Calculated properties

HSE06 run on indium orthovanadate (#63), +1.5% shear strain between [010] and [001] (remark: without LO-TO splitting) finished: highest phonon wavenumber at q = 0 (without LO–TO splitting) = 978 cm⁻¹; vs lab value: unstrained InVO4 (Cmcm): highest zone-centre phonon 918 cm⁻¹ (Raman)
r2SCAN run on Cu2CdSiSeSTe2 (#1) finished: CBM effective mass = 0.13 m₀